DFT results

DFT-r2SCAN gives Ag substituting for Cu (site 5 of 5) in Sc5Cu5O13 (P1) (1 in 10) a theoretical highest occupied to lowest unoccupied eigenvalue gap of 0.156 eV.

Measurements on VMnFeAl (F-43m) find a saturation moment per atom of 0.21 μB (quaternary Heusler with Fe/Mn disorder, 3 K, isothermal magnetization). vdW-DF2 predicts that intermetallic VMnFeAl (No. 216) (remark: doubtful) has a net spin moment of 0.25 μB per atom.

r2SCAN+rVV10 gives the intermetallic Ag7Cu3 (110) surface (No. 123) (thickness t = 6.0 Å) a WF of 4.42 eV.

r2SCAN+rVV10 gives ScTeS2 (P21/m) (remark: doubtful: it includes the strain energy of another functional's geometry) a ScTe3–ScS3 mixing energy (Cmcm endmembers as reference) of -85.06 meV/atom.

PET-OMat-S (machine-learned potential) gives Al7CoCu2Ni3Pt (No. 38) a bulk modulus B of 150 GPa.

DFT-HSE06 predicts that ZnTeO3 (Pnma) has a G_Hill of 43.09 GPa, an E_VRH of 106.8 GPa, a Poisson's ratio (Hill) of 0.239, a longitudinal sound velocity vl (polycrystalline) of 4.400 km s⁻¹, a speed of sound (shear waves, polycrystal) of 2.576 km s⁻¹ and a Debye temperature from elastic wave velocities of 368.2 K.

SevenNet-l3i5 (machine-learned potential) gives substitutional phosphorus on the oxygen site (P_{O}) (site 3 of 3) in O3SrTe (No. 14) (substituted fraction x = 1/24) a substitution energy of 4.20 eV.

DFT (LDA) gives the (11-20) surface of Nb4AlC2P (P-6m2) (6.4 Å film) (remark: doubtful: it includes the strain energy of another functional's geometry) a surface energy σ of 2.97 J m-2.

DFT-HSE06 gives a (100) film of IrZn8 (about 8 Å thick ({110} on the underlying cubic axes), with Hg for the outermost Zn) a mean density of states in a window of roughly ±0.2 eV centred on EF of 0.249 states/eV per atom.

DFT-HSE06 predicts that BiCs3Se8Y3Zn3 (No. 63) (two widely spaced dopants) (remark: doubtful) has a theoretical maximum bandgap in the neighbourhood of the Fermi energy of 1.828 eV.

EV93 predicts that BiSbSnZn (No. 160) has a mean density of states in a window of roughly ±0.2 eV centred on EF of 0.167 states/eV per atom and an average electron speed at the Fermi level of 5.116 10⁵ m/s.

BEEF-vdW predicts that the Bi3Sb2Te2 (100) surface (No. 12) (thickness t = 14.4 Å) has a WF of 4.18 eV.